ordered Cd₀.₆Hg₀.₄S₀.₄Te₀.₆(112̄0) in #160, 6.6 Å film; HISS; VBM depth below vacuum: 6.01 eV
Ge3Si11C2 in P1; PBEsol; DOS near EF (about ±0.4 eV): 0.130 states/eV per atom
Ba2MgP2 in Cmc21, neutral Ba vacancy (9-fold site), 30-atom cell, from the pure elements; r2SCAN; energy of formation: 5.06 eV
arsenic monosulfide in #19; HISS; computed largest Eg near the Fermi energy: 2.526 eV; computed energy separation between the highest filled and lowest empty states: 2.526 eV [experiment: AsS (realgar, P21/c): band gap = 2.5 eV]
Ni3Pd3C2 in C2; AM05 (remark: doubtful: it includes the strain energy of another functional's geometry); ΔEf: 0.13 eV atom⁻¹
Co3 Ir2 Rh1(112̄0) in #156, 3.9 Å film; r2SCAN (remark: doubtful); vacuum work function: 4.56 eV
LiO in Pnma, (010) surface, 9.8 Å film; HSE06; electron affinity: 1.92 eV
In3 Pd1 Ti1 Zr11 in #99; HSEsol; DOS near EF (about ±0.4 eV): 0.826 states/eV per atom
Mg5Rh6Cu in Immm, (001) surface, 19.4 Å film; PBEsol; vacuum work function: 4.22 eV
ordered Hf₀.₇₅Zr₀.₂₅Co in #166, neutral V_Hf center (site 2 of 2), 32-atom cell; PBEsol+DMFT; long-time d-shell moment in the paramagnet (maximum over sites): 0.600 Bohr magnetons; max. d-shell μ_inst: 1.527 Bohr magnetons
Al2 Co3 Ti1(0 1 0) in #65, 18.3 Å film; r2SCAN; avg. NN distance rNN: 2.457 Å; geometric slab thickness excluding atomic radii: 16.53 Å; minimum distance between any two atoms: 2.401 Å
Al1 Ga1 Se3 in #161; TASK; computed Eg^dir: 1.588 eV
Ti4BiN2S in P-6m2; HSE12; DOS near EF (about ±0.2 eV): 0.340 states/eV per atom
Rh3 Ti2, (001)-oriented film, about 8 Å thick, with Ir for the outermost Rh; HISS; vacuum work function: 4.55 eV
Cd2 Gd1(112̄0) in #191, 9.8 Å film; r2SCAN; DOS near EF (about ±0.2 eV): 0.759 states/eV per atom; spin polarization ratio near the Fermi energy: 15.20 %; largest single-site spin moment (m_max): 7.646 Bohr magnetons
Fe4 Mn1 O8 Zn1 in #216, neutral Mn_Fe center, 28-atom cell, from the pure elements; HSE06 (remark: doubtful: it includes the strain energy of another functional's geometry); energy of formation: -0.81 eV
ordered W₀.₅Mo₀.₅STe in #11, Sc_Mo center, 1 in 4; SCAN (remark: doubtful: it includes the strain energy of another functional's geometry); ΔE_sub: -1.29 eV
LuZn2 in Imma, (110) surface, 3.7 Å film; HISS (remark: doubtful: it includes the strain energy of another functional's geometry); surface formation energy: 1.50 J m-2
low-cristobalite beryllium fluoride; PBEsol; cell volume per atom: 12.7 A^3/atom [experiment: BeF2 (P6222): volume = 12.43 Å³/atom (diffraction)]
As1 Mg1 Pd2(1 0 0) in #63, 8.3 Å film; r2SCAN; avg. NN distance rNN: 2.540 Å; geometric slab thickness excluding atomic radii: 7.416 Å; minimum distance between any two atoms: 2.438 Å
Hg3 S4 Se2 Zn3 in #25, Sb_S center (site 1 of 4), 1 in 8; PBEsol; computed energy separation between the highest filled and lowest empty states: 0.000 eV
Fe1 Pd1 Pt4, (101)-oriented film, about 11 Å thick, with Ni for the outermost Pt; HSE12s; net magnetization: 1.02 Bohr magnetons per atom
Na2 O4 P1 Tl1 in #121, F_O center, 1 in 16; HSE06 (remark: doubtful: it includes the strain energy of another functional's geometry); ΔE_sub: 1.84 eV
As1 N3 Zr4 in #221; PBEsol; bulk modulus: 204 GPa